Crystal; Symmetry; System; Functional; Volume [Å³ per atom]; measured
indium metal; I4/mmm; under an applied pressure of 1.5 GPa; GGA-PBEsol; 24.8; In (I4/mmm) at ambient pressure: volume 25.49 Å³/atom (diffraction)
Al₂GaSb₃; P3m1; -; PET-OMAD-S (machine-learned potential); 28.9; -
hcp lutecium; -; -; GGA-PBEsol; 27.5; volume 29.50 Å³/atom (diffraction)
fcc copper; -; under an applied pressure of 4.5 GPa; GGA-PBEsol; 11.1; Cu (Fm-3m) at ambient pressure: volume 11.50 Å³/atom (diffraction)
boron nitride; F4̄3m; biaxial ε_∥ = -1%, (001) plane; non-SCC DFTB (tight binding); 6.2; unstrained BN (F-43m): volume 5.91 Å³/atom (diffraction)
SbGa₃P₄; I4̄2m; -; PET-OMat-S (machine-learned potential); 23.4; -
Si₂GeSn; P4̄m2; biaxial ε_∥ = -0.5%, (001) plane; GGA-PBEsol; 23.9; -
delta-Ni₂Al₃; P3̄m1; under uniaxial strain of +3% in the [0001] direction; SevenNet-0 (machine-learned potential); 13.9; -
L12 InPt₃; -; biaxial ε_∥ = -1.5%, (001) plane; vdW-DF-C09; 15.9; unstrained InPt3 (Pm-3m): volume 15.86 Å³/atom (diffraction)
TiAlRu2; P4/mmm; -; GGA-PBE; 14.1; -
fluorite-type cobalt disilicide; Fm3̄m; under uniaxial strain of +1% in the [110] direction; r2SCAN meta-GGA; 12.6; unstrained CoSi2 (Fm-3m): volume 12.87 Å³/atom (diffraction)
SrMg2As2; P-3m1; -; PET-OMAD-S (machine-learned potential); 24.6; -
3C-SiC; F-43m; +1% uniaxial strain along [110]; PET-MAD-S 1.6 (machine-learned potential); 10.4; unstrained SiC (F-43m): volume 10.35 Å³/atom (diffraction)
antifluorite dirubidium selenide; -; under an applied pressure of 0.5 GPa; r2SCAN meta-GGA; 42.0; Rb2Se (Fm-3m) at ambient pressure: volume 42.97 Å³/atom (diffraction)
Sc2GaN3; I4/mmm; -; MACE-MPA-0 (machine-learned potential); 11.1; -
Rh; Fm-3m; -; r2SCAN+rVV10; 13.7; volume 13.75 Å³/atom (diffraction)